Calculated properties

## RhGa in P63/mmc
DFT (r2SCAN) results
formation energy: -0.49 eV per atom
measured: RhGa (Pm-3m): formation enthalpy -146 kJ/mol (give or take 0.024, by direct synthesis calorimetry)